First-principles data

[DFT-PBEsol] TiNF in F-43m (remark: doubtful: the cell is unstable against strain in DFT): C11 = 497.8 GPa, C12 = 87.17 GPa, C44 = -101.3 GPa
[EAM (force field)] PtNiCuAl3 in P3m1: C11 = 140.4 GPa, C12 = 83.43 GPa, C13 = 59.95 GPa, C33 = 181.9 GPa, C44 = 10.52 GPa
[PET-OMat-S (machine-learned potential)] Ti2Fe4SnC in P4/mmm: C11 = 288.7 GPa, C12 = 146.0 GPa, C13 = 164.7 GPa, C33 = 262.6 GPa, C44 = -133.3 GPa
[MACE-MPA-0 (machine-learned potential)] NbSiC2 in #156: C11 = 240.7 GPa, C12 = 108.0 GPa, C13 = 98.29 GPa, C33 = 265.4 GPa, C44 = -8.10 GPa
[PET-MAD-S 1.6 (machine-learned potential)] Cs2PdAuF6 in #225: C11 = -278.1 GPa, C12 = 227.6 GPa, C44 = 15.82 GPa
[DFT-PBEsol] Ga3N2Sb in #156 (remark: doubtful: the cell is unstable against strain in DFT): C11 = 189.0 GPa, C12 = 86.23 GPa, C13 = 23.09 GPa, C33 = 51.45 GPa, C44 = -20.32 GPa
[PET-OMat-S (machine-learned potential)] PtAs2O6 in P-31m (remark: doubtful: the cell is unstable against strain in DFT): C11 = 285.5 GPa, C12 = 153.9 GPa, C13 = 96.92 GPa, C33 = 160.6 GPa, C44 = 3.75 GPa
[MACE-MPA-0 (machine-learned potential)] LuScO3 in P3m1: C11 = 268.2 GPa, C12 = 147.4 GPa, C13 = 107.9 GPa, C33 = 189.9 GPa, C44 = 85.76 GPa
[SevenNet-l3i5 (machine-learned potential)] EuSiN2 in #156: C11 = 143.6 GPa, C12 = 66.69 GPa, C13 = 33.77 GPa, C33 = 159.6 GPa, C44 = -18.78 GPa
[PET-OMat-S (machine-learned potential)] MgZnNI in R3m: C11 = 146.2 GPa, C12 = 46.68 GPa, C13 = 17.22 GPa, C33 = 85.38 GPa, C44 = -22.07 GPa
[PET-OMat-S (machine-learned potential)] Mn3Fe2Ni5 in #123: C11 = 139.4 GPa, C12 = 173.6 GPa, C13 = 107.1 GPa, C33 = 201.2 GPa, C44 = 91.64 GPa
[MACE-MPA-0 (machine-learned potential)] Mg3SeTe2 in P-6m2 (remark: doubtful: the cell is unstable against strain in DFT): C11 = 79.97 GPa, C12 = 31.92 GPa, C13 = 24.91 GPa, C33 = 113.7 GPa, C44 = -52.15 GPa
[PET-OMat-S (machine-learned potential)] PtCu2Al in #160: C11 = 248.0 GPa, C12 = 132.6 GPa, C13 = 102.5 GPa, C33 = 274.6 GPa, C44 = 27.20 GPa
[DFT-PBE] cubic zirconium dihydride (remark: doubtful: the cell is unstable against strain in DFT): C11 = 92.59 GPa, C12 = 156.8 GPa, C44 = -30.94 GPa
[PW91] Ta in Fm-3m (remark: doubtful: the cell is unstable against strain in DFT): C11 = 119.7 GPa, C12 = 241.6 GPa, C44 = 55.74 GPa
[PET-OMat-S+D3(BJ) (machine-learned potential)] BaBeS2 in #156: C11 = 33.43 GPa, C12 = 31.45 GPa, C13 = 32.40 GPa, C33 = 134.8 GPa, C44 = -62.11 GPa
[SevenNet-0 (machine-learned potential)] Ti4Cr2CN in #164: C11 = 262.1 GPa, C12 = 147.1 GPa, C13 = 116.2 GPa, C33 = 278.5 GPa, C44 = -4.51 GPa
[DFT (LDA)] copper (Cu) in #139 (remark: doubtful: the cell is unstable against strain in DFT): C11 = 165.2 GPa, C12 = 199.8 GPa, C13 = 175.6 GPa, C33 = 214.4 GPa, C44 = 109.2 GPa
[MACE-MPA-0 (machine-learned potential)] Si3Fe in #225: C11 = 111.6 GPa, C12 = 168.4 GPa, C44 = 68.45 GPa
[PET-OMat-S (machine-learned potential)] Mg4P2Se in #123: C11 = 104.3 GPa, C12 = 21.45 GPa, C13 = 24.05 GPa, C33 = 136.4 GPa, C44 = 31.82 GPa
[SevenNet-l3i5 (machine-learned potential)] TiTaNbSi3 in #107: C11 = 214.8 GPa, C12 = 212.1 GPa, C13 = 22.66 GPa, C33 = 404.3 GPa, C44 = -0.45 GPa
[SevenNet-0 (machine-learned potential)] Hg3GaN in #221: C11 = 36.52 GPa, C12 = 94.71 GPa, C44 = -2.24 GPa
[PET-MAD-S 1.6 (machine-learned potential)] NaGaF4 in #166 (remark: doubtful: the cell is unstable against strain in DFT): C11 = 85.61 GPa, C12 = 120.4 GPa, C13 = 53.08 GPa, C33 = 103.9 GPa, C44 = 47.31 GPa
[SevenNet-0 (machine-learned potential)] In2HfNbSi2 in #164: C11 = 134.5 GPa, C12 = 165.4 GPa, C13 = 83.54 GPa, C33 = 188.6 GPa, C44 = 4.84 GPa
[DFT-PBE] nickel (Ni): C11 = 277.4 GPa, C12 = 158.8 GPa, C44 = 130.0 GPa, polycrystalline Poisson's ratio ν (Hill average) = 0.294, polycrystalline longitudinal sound velocity = 6.015 km s⁻¹, isotropic aggregate V_S = 3.251 km s⁻¹ [experiment: C11 = 250 GPa (rounded values), C12 = 151 GPa, C44 = 124.2 GPa (single crystal, 300 K), Poisson's ratio = 0.312 (fcc), longitudinal speed of sound = 6040 m/s (298 K), transverse speed of sound = 3 km/s (isotropic)]
[PET-OMat-S (machine-learned potential)] Au2ClI in R-3m: C11 = 53.26 GPa, C12 = 52.96 GPa, C13 = 38.82 GPa, C33 = 54.46 GPa, C44 = -0.85 GPa
[PET-OMAD-S (machine-learned potential)] Pb2SSe in #156: C11 = 47.34 GPa, C12 = 55.54 GPa, C13 = 6.99 GPa, C33 = 84.03 GPa, C44 = 12.66 GPa
[DFT (LDA)] Co2RuSi in #225 (remark: doubtful: the cell is unstable against strain in DFT): C11 = 120.0 GPa, C12 = 336.5 GPa, C44 = -329.3 GPa
[PET-OMat-S (machine-learned potential)] Fe4P in #215: C11 = 17.67 GPa, C12 = 130.5 GPa, C44 = -1213 GPa
[rigid-ion Morse (force field)] Sn2GeSiO8 in I-4: C11 = 297.8 GPa, C12 = 320.1 GPa, C13 = 83.34 GPa, C33 = 161.3 GPa, C44 = 30.88 GPa
[GFN1-xTB (tight binding)] Ga5B2N7 in #160: C11 = 105.8 GPa, C12 = 202.2 GPa, C13 = 92.38 GPa, C33 = 312.4 GPa, C44 = 66.24 GPa
[PET-OMat-S (machine-learned potential)] W3Ta4 in #160: C11 = 239.6 GPa, C12 = 213.9 GPa, C13 = 162.3 GPa, C33 = 313.9 GPa, C44 = -24.70 GPa